MnP-type platinum monogermanide; vdW-DF2; mean atomic volume 19.2 Å^3/atom; vs measured: volume = 16.08 Å³/atom (diffraction)
potassium silver gold chloride K3Ag2AuCl6 in C2/m; r2SCAN; mean atomic volume 37.0 Å^3/atom
rhombohedral BiAlO3 in R3c; LDA; mean atomic volume 10.6 Å^3/atom
VWIrCu in Pmmm; HSE12; mean atomic volume 13.5 Å^3/atom
Mg-Ga compound Mg2Ga in P6_3/mmc; PET-MAD-S 1.6 (machine-learned potential); mean atomic volume 20.3 Å^3/atom; vs measured: Mg2Ga (P-62c): volume = 20.15 Å³/atom (diffraction)
yttrium platinum antimonide in F-43m; PET-OMat-S (machine-learned potential); mean atomic volume 24.1 Å^3/atom; vs measured: volume = 23.05 Å³/atom (diffraction)
Ca-Pt-Ni-Ga compound CaPtNiGa2 in I-4m2; SevenNet-l3i5 (machine-learned potential) (remark: doubtful: it relaxed to a cell whose proportions differ from the given one's by over 8%); mean atomic volume 18.3 Å^3/atom
wurtzite indium(III) nitride; MS2; mean atomic volume 15.7 Å^3/atom; vs measured: volume = 15.39 Å³/atom (diffraction)
KAlSeTe in I212121; r2SCAN; mean atomic volume 32.7 Å^3/atom
barium tungsten selenide BaW2Se6 in C2/m; OFR2; mean atomic volume 27.7 Å^3/atom
Ba4SiGeS4Se4 in Pm; r2SCAN; mean atomic volume 29.4 Å^3/atom
magnesium cadmium telluride Mg2CdTe3 in Cmc2_1; PBEsol; mean atomic volume 33.6 Å^3/atom
Sc6ZnGeN8 in P-42m; PET-OMAD-S (machine-learned potential); mean atomic volume 13.5 Å^3/atom
wurtzite-stannite ZnCu2SiS4; r2SCAN; mean atomic volume 17.9 Å^3/atom; vs measured: volume = 18.26 Å³/atom (296 K, diffraction)
MgSbSe2I in C2/m; r2SCAN; mean atomic volume 28.4 Å^3/atom
scandium orthotantalate in I4_1md; SevenNet-0 (machine-learned potential); mean atomic volume 12.2 Å^3/atom
GaAl2N2As in Cm; PBEsol; mean atomic volume 13.9 Å^3/atom
PbBi2TiO6 in R3; PBEsol; mean atomic volume 14.9 Å^3/atom
Ti-Ir-Co-In compound TiIrCoIn in F-43m; HSE06; mean atomic volume 15.2 Å^3/atom
Al-Cd compound AlCd in P-6m2, (1,1) superlattice; LDA; mean atomic volume 18.7 Å^3/atom
Zr-Nb-Ru compound ZrNbRu2 in Fm-3m; SCAN; mean atomic volume 16.4 Å^3/atom
PbGe5Si2 in Pmm2; r2SCAN; mean atomic volume 24.0 Å^3/atom
L10 CoPt in P4/mmm, uniaxial strain ε = -2.4% along [110]; r2SCAN; mean atomic volume 13.4 Å^3/atom; vs measured: unstrained CoPt (P4/mmm): volume = 13.34 Å³/atom (diffraction)
rutile hafnium dioxide, under biaxial strain of -2% in the (001) plane; PET-OMat-S (machine-learned potential); mean atomic volume 12.4 Å^3/atom; vs measured: unstrained HfO2 (P21/c): volume = 11.53 Å³/atom (diffraction)
yttrium vanadium copper telluride YVCu2Te4 in P2/m; r2SCAN+D3(BJ)-ATM; mean atomic volume 26.1 Å^3/atom
cesium rubidium palladium telluride Cs3RbPd2Te4 in C2, P = 2 GPa; SevenNet-l3i5 (machine-learned potential); mean atomic volume 36.0 Å^3/atom
RuO2 in P42/mnm, +3% biaxial strain in the (110) plane; LDA; mean atomic volume 10.5 Å^3/atom; vs measured: unstrained RuO2 (P42/mnm): volume = 10.45 Å³/atom (diffraction)
zinc telluride in P6_422; PET-OMAD-S (machine-learned potential); mean atomic volume 25.2 Å^3/atom; vs measured: ZnTe (F-43m): volume = 28.22 Å³/atom (diffraction)
ZnSnSSe in Cm; r2SCAN; mean atomic volume 29.6 Å^3/atom
VMoSi3Ge in Cm, under biaxial strain of +4.5% in the (100) plane; HSE06; mean atomic volume 14.3 Å^3/atom
Li2InAlSeS3 in P1; r2SCAN; mean atomic volume 22.1 Å^3/atom
vanadium molybdenum oxide V2MoO8 in Cmm2; AM05; mean atomic volume 13.1 Å^3/atom; vs measured: volume = 13.18 Å³/atom (diffraction)